When Na6SbBi in P-6m2 is calculated with DFT (PBE), the atomic volume is 30.7 Å^3/atom.
We ran r2SCAN meta-GGA on NbMoPt2 in Pm (+1% biaxial strain in the (001) plane) and found that its maximum first-shell Nb–neighbour separation r_max is 2.921 angstrom and its strain perpendicular to the (001) plane is -1.014 %.
We ran DFT (PBE) on a 2D sheet of GeS2 (+1.6% biaxial strain in its plane) (remark: without LO-TO splitting) and found that its top zone-centre optical mode is 443 1/cm.
When a 2D sheet of As is calculated with DFT (PBEsol), the CBM depth below vacuum is 3.87 eV.
When tausonite (SrTiO3) (+2.4% biaxial strain in the (110) plane, other dimensions held) is calculated with DFT (PBEsol), the softest optical mode frequency at q = 0 (negative if unstable) is -204.0 1/cm.
When RbCuMnS2 in I-4m2 (-4.5% biaxial strain in the (001) plane) is calculated with CHGNet 0.3.0 (machine-learned potential), the E(ε) − E(0) is 7.211 meV per atom and the mean in-plane stress σ∥ (positive = tensile) is -1.189 GPa.
We ran DFT-LDA on B2 ScRu in Pm-3m and found that its density of states within about 0.2 eV of the Fermi energy is 0.897 states/eV per atom and its average Fermi velocity is 5.327 10⁵ m/s.
We ran HSE06@PBE on Ba2BiTaS6 in Fm-3m (at 4 GPa) and found that its computed direct band gap is 1.891 eV.
When Cu2InGaO4 in C2/m is calculated with DFT (PBEsol), the atomic volume is 12.3 Å^3/atom.
When Ga3Al2P2Sb3 in Cm is calculated with PET-OMat-S (machine-learned potential) (remark: without LO-TO splitting), the top zone-centre optical mode is 390 1/cm.
When 2H-GaSb is calculated with DFT (PBE), the bulk elastic modulus is 45 GPa. As measured, GaSb (zincblende, F-43m) has a bulk modulus of 57 GPa.
We ran r2SCAN meta-GGA on Ga2GeSiO7 in Cm and found that its electron band mass is 0.33 m0.
We ran MACE-MPA-0+D3(BJ) (machine-learned potential) on CdCl2 in R-3m (+3% shear strain between [0001] and [1-100]) and found that its E(ε) − E(0) is 0.296 meV per atom and its shear stress is 0.128 GPa.
When NaSb2NbO6 in P4mm is calculated with HSE06@PBE, the computed direct band gap is 2.279 eV.
When C3Si5 in Cm is calculated with DFT (PBEsol), the mass density is 2.949 g/cm^3, the mean distance to the closest neighbouring atom is 1.822 angstrom, the unit-cell edge length a is 10.99 angstrom, the cell parameter along the b axis is 3.141 angstrom, the length of lattice vector c is 5.841 angstrom and the angle β between the conventional lattice vectors a and c is 99.86 deg.
When Na3SbO4 in P-43n (-2% biaxial strain in the (111) plane) is calculated with PET-OMat-S (machine-learned potential), the atomic volume is 15.5 Å^3/atom. As measured, unstrained Na3SbO4 (P2/c) has a volume of 12.21 Å³/atom (diffraction).
We ran LDA+U on BaCaVO4 in I4mm and found that its computed VBM–CBM gap is 0.00 eV.
We ran r2SCAN meta-GGA on Ca2ZrNbO6 in I4/m and found that its atomic volume is 12.8 Å^3/atom.
When Co2CrSi in Fm-3m is calculated with DFT-LDA, the magnetic moment per atom is 0.99 Bohr magnetons per atom.
When TiNb2CN2 in P-3m1 is calculated with revPBE (remark: doubtful: it includes the strain energy of another functional's geometry), the E_f is -1.02 eV atom⁻¹.
When LuScTa2O8 in C2 is calculated with DFT (PBE), the bulk elastic modulus is 158 GPa.
When lonsdaleite (C) in P63/mmc (+2% biaxial strain in the (0001) plane, other dimensions held) is calculated with SCC-DFTB (tight binding) (remark: without LO-TO splitting), the top zone-centre optical mode is 1336 1/cm. In experiments on unstrained C (diamond, Fd-3m), the highest zone-centre phonon is 1332 cm⁻¹ (single crystal, T2g, Raman).
We ran DFT (PBEsol) on BeZn3Te4 in R3m and found that its electron band mass is 0.11 m0.
We ran DFT-LDA on Ga3AlAsP2Sb in Amm2 (remark: doubtful) and found that its directional harmonic mean hole mass ⟨1/mh*⟩⁻¹ is 0.287 m0.